First-principles data

| Formula | Space group | Case | Method | Remark | Volume [Å³ per atom] | expt. |
|---|---|---|---|---|---|---|
| Si2N2O | Cmc2_1, orthorhombic | ε_biax = +3% in the (010) plane | PET-OMat-S+D3(BJ) (machine-learned potential) | - | 12.4 | unstrained Si2N2O (Cmc21): volume 11.81 Å³/atom (diffraction) |
| B2NAs | P-4m2, tetragonal | - | GFN1-xTB (tight binding) | - | 9.6 | - |
| Sn2Si7C | P1, triclinic | - | r2SCAN | - | 20.1 | - |
| ordered NiGe0.125Si0.875 | Cm, monoclinic | ε_biax = +1.6% in the (001) plane | r2SCAN | - | 12.2 | - |
| GaScAl2O6 | Imm2, orthorhombic | - | PBEsol | - | 9.3 | - |
| HfNbSiO6 | Imm2, orthorhombic | - | PBE | - | 9.9 | - |
| LiScF4 | R-3m, rhombohedral | pressurized to 6 GPa | LDA | - | 9.7 | - |
| Pb2ZrTiO6 | Amm2, orthorhombic | - | MACE-MPA-0 (machine-learned potential) | doubtful: it relaxed to a cell whose proportions differ from the given one's by over 8% | 14.9 | - |
| 19H-SiC | P3m1 | - | PET-MAD-S 1.6+D3(BJ) (machine-learned potential) | - | 10.2 | volume 10.34 Å³/atom (diffraction) |
| WSSe | P-6m2, hexagonal | P-6m2 atomic arrangement with 30% mixed pairs | PET-OMAD-S+D3(BJ) (machine-learned potential) | - | 17.6 | - |
| Sc2Ge2S5 | P-3m1, trigonal | - | LDA | - | 19.4 | - |
| Li2Pd3SC8 | R-3m, rhombohedral | - | PBE | - | 16.5 | - |
| Zr2N | P4_2/mnm, tetragonal | ε_biax = -3% in the (001) plane | PET-OMat-S (machine-learned potential) | - | 15.5 | - |
| ordered Sn0.5Si0.5O2 | C2, monoclinic | uniaxially strained by +0.5% along [010] | MACE-MPA-0 (machine-learned potential) | - | 18.6 | - |
| HfCrSb2 | P-3m1, trigonal | ε_biax = +1% in the (0001) plane | PBEsol | - | 21.8 | - |
| MnRuSn4 | I422, tetragonal | - | PBE | - | 20.1 | - |